First-principles data

Within PBE0, SnZnSe2 (Pmmn) is found to have a theoretical width of the largest electronic gap close to E_F of 1.083 eV and a theoretical HOMO-LUMO gap of 1.083 eV.

Within HSE, ordered Hg0.75Zn0.25Te (Amm2) is found to have a theoretical width of the largest electronic gap close to E_F of 0.348 eV and a theoretical HOMO-LUMO gap of 0.348 eV.

Within HISS, ordered CuGa0.75Al0.25O2 (P2/m) is found to have a theoretical width of the largest electronic gap close to E_F of 3.707 eV and a theoretical HOMO-LUMO gap of 3.707 eV.

Within HISS, a Bi atom occupying a Ca lattice site in tilasite (CaMgAsO4F) (substitution level 1/4) is found to have a theoretical width of the largest electronic gap close to E_F of 3.978 eV, a theoretical HOMO-LUMO gap of 2.430 eV, a net magnetic moment of the simulation cell (spin only) of 1 Bohr magnetons and a largest local magnetic moment (spin contribution) of 0.286 Bohr magnetons.

In3Ga2Al2As7 (I-4m2) was studied in HSE, where its theoretical width of the largest electronic gap close to E_F equals 1.164 eV and its theoretical HOMO-LUMO gap equals 1.164 eV.

Within DD-RSH-CAM, an Ir atom occupying a Ca lattice site in davemaoite (monocalcium silicate) (Pm-3m) (substitution level 1/7) (remark: doubtful) is found to have a theoretical width of the largest electronic gap close to E_F of 5.017 eV.

ordered In0.875Ga0.125P0.875Sb0.125 (Cm) was studied in CAM-B3LYP, where its theoretical width of the largest electronic gap close to E_F equals 2.902 eV and its theoretical HOMO-LUMO gap equals 2.902 eV.

Au substituting for Mg in Ba2MgMoO6 (Fm-3m) (1 in 4) was studied in HSE (remark: doubtful), where its theoretical width of the largest electronic gap close to E_F equals 0.772 eV, its net magnetic moment of the simulation cell (spin only) equals 0.250 Bohr magnetons and its largest local magnetic moment (spin contribution) equals 0.126 Bohr magnetons. As measured, undoped Ba2MgMoO6 (Fm-3m) has a band gap of 2.7 eV (powder, diffuse reflectance).

ordered In0.8Al0.2P0.4As0.6 (P1) was studied in r²SCAN, where its theoretical width of the largest electronic gap close to E_F equals 0.812 eV and its theoretical HOMO-LUMO gap equals 0.812 eV.

Ge6S3SeTe2 (P1) was studied in HSE03, where its theoretical width of the largest electronic gap close to E_F equals 0.312 eV and its theoretical HOMO-LUMO gap equals 0.312 eV.

Within r²SCANh+SOC, a neutral Ge vacancy defect (site 2 of 2) in ordered GeHf0.5Ti0.5O3 (R3m) (40-atom host supercell) is found to have a theoretical width of the largest electronic gap close to E_F of 2.625 eV and a theoretical HOMO-LUMO gap of 2.625 eV.

Within M11, In substituting for Ga in GaAl2As2Sb (Imm2) (1 in 9) is found to have a theoretical width of the largest electronic gap close to E_F of 5.966 eV and a theoretical HOMO-LUMO gap of 5.966 eV.

Within HSE, a Ti atom occupying a Sc lattice site in ScInGaN3 (Cc) (substitution level 1/6) is found to have a theoretical width of the largest electronic gap close to E_F of 3.060 eV and a theoretical HOMO-LUMO gap of 0.000 eV.

Within r²SCAN+D3(BJ), an As atom occupying a P lattice site in Be2PN3 (Cmc21) (substitution level 1/6) is found to have a theoretical width of the largest electronic gap close to E_F of 5.222 eV and a theoretical HOMO-LUMO gap of 5.222 eV.

Within GGA-PBEsol, a Se atom occupying an O lattice site (site 1 of 4) in Sr2GeO4 (strontium orthogermanate) (P21/c) (substitution level 1/16) is found to have a theoretical width of the largest electronic gap close to E_F of 3.042 eV and a theoretical HOMO-LUMO gap of 3.042 eV.

A Cr atom occupying a Si lattice site in Ba3SiO5 (tribarium silicate) (I4/mcm) (substitution level 1/4) was studied in HISS, where its theoretical width of the largest electronic gap close to E_F equals 4.537 eV, its theoretical HOMO-LUMO gap equals 4.537 eV, its net magnetic moment of the simulation cell (spin only) equals 2 Bohr magnetons and its largest local magnetic moment (spin contribution) equals 1.639 Bohr magnetons.

Within GGA-PBEsol, a F atom occupying an O lattice site (site 8 of 9) in La4Y2O9 (P1) (substitution level 1/18) (remark: doubtful: it relaxed to a cell whose proportions differ from the given one's by over 8%) is found to have a theoretical width of the largest electronic gap close to E_F of 3.201 eV and a theoretical HOMO-LUMO gap of 0.221 eV.

A S atom occupying an O lattice site (site 1 of 3) in USeO5 (P21/m) (substitution level 1/20) was studied in HSE06+D3(BJ), where its theoretical width of the largest electronic gap close to E_F equals 3.113 eV and its theoretical HOMO-LUMO gap equals 3.113 eV.

ordered Mg0.125Cd0.125Hg0.75S (P-42m) was studied in PBEsol+D3, where its theoretical width of the largest electronic gap close to E_F equals 0.202 eV and its theoretical HOMO-LUMO gap equals 0.202 eV.

A Cd atom occupying a Be lattice site in BeO (beryllium monoxide) (P42/mnm) (substitution level 1/32) was studied in HSE, where its theoretical width of the largest electronic gap close to E_F equals 7.645 eV and its theoretical HOMO-LUMO gap equals 7.645 eV. In experiments on undoped BeO (P63mc), the band gap is 10.5 eV (300 K, average over anisotropy).

Within GW (G0W0@r²SCAN), a neutral Se vacancy (3-fold site) in Ga2SSe2 (Cm) (30-atom cell) is found to have a theoretical width of the largest electronic gap close to E_F of 1.053 eV and a theoretical HOMO-LUMO gap of 1.053 eV.

A neutral Li vacancy defect in KLi2F3 (I4/mmm) (54-atom host supercell) was studied in r²SCAN, where its theoretical width of the largest electronic gap close to E_F equals 8.023 eV and its theoretical HOMO-LUMO gap equals 0.000 eV.

A La atom occupying a Hf lattice site (site 3 of 3) in ordered Hf0.75Ti0.25O2 (Pm) (substitution level 1/12) was studied in HSE, where its theoretical width of the largest electronic gap close to E_F equals 2.290 eV, its theoretical HOMO-LUMO gap equals 2.012 eV, its net magnetic moment of the simulation cell (spin only) equals 1 Bohr magnetons and its largest local magnetic moment (spin contribution) equals 0.552 Bohr magnetons.

Within PBE0, a neutral K-on-Au antisite defect in RbKAuP (Amm2) (32-atom host supercell) is found to have a theoretical width of the largest electronic gap close to E_F of 1.978 eV and a theoretical HOMO-LUMO gap of 1.978 eV.

Within HSE, a neutral P vacancy defect in Ag3MnP2O8 (P-1) (42-atom host supercell) (remark: doubtful) is found to have a theoretical width of the largest electronic gap close to E_F of 1.403 eV, a theoretical HOMO-LUMO gap of 1.403 eV, a net magnetic moment of the simulation cell (spin only) of 7 Bohr magnetons and a largest local magnetic moment (spin contribution) of 3.357 Bohr magnetons.

A neutral O interstitial in MgNb2O6 (magnesium metaniobate) (P21/c) (36-atom host supercell) was studied in HSE, where its theoretical width of the largest electronic gap close to E_F equals 4.045 eV and its theoretical HOMO-LUMO gap equals 4.045 eV. When undoped MgNb2O6 (Pbcn) is measured, the optical gap is 4.2 eV (single crystal, 15 K, optical absorption edge).

Within r²SCAN, Ce substituting for Sc in thortveitite-type Sc2Ge2O7 (C2/m) (1 in 6) is found to have a theoretical width of the largest electronic gap close to E_F of 3.836 eV and a theoretical HOMO-LUMO gap of 0.971 eV.

A neutral Al vacancy defect in Al2S2Se (I41md) (40-atom host supercell) was studied in GGA-PBEsol (remark: doubtful), where its theoretical width of the largest electronic gap close to E_F equals 1.569 eV.

Within rVV10, Hf2ZrSn2Se10 (P-3m1) is found to have a theoretical width of the largest electronic gap close to E_F of 0.249 eV and a theoretical HOMO-LUMO gap of 0.249 eV.

A S atom occupying a Sb lattice site in ordered Na2AgP0.5Sb0.5 (Amm2) (substitution level 1/4) was studied in HSE, where its theoretical width of the largest electronic gap close to E_F equals 1.071 eV and its theoretical HOMO-LUMO gap equals 0.000 eV.

P substituting for Te in InSiTe3 (P-31m) (1 in 18) was studied in r²SCAN+D3(BJ), where its theoretical width of the largest electronic gap close to E_F equals 0.631 eV and its theoretical HOMO-LUMO gap equals 0.000 eV.

Fe substituting for Ge in Cu2ZnGeTe4 (I-4) (1 in 4) was studied in HISS, where its theoretical width of the largest electronic gap close to E_F equals 0.501 eV, its net magnetic moment of the simulation cell (spin only) equals 4 Bohr magnetons and its largest local magnetic moment (spin contribution) equals 3.834 Bohr magnetons.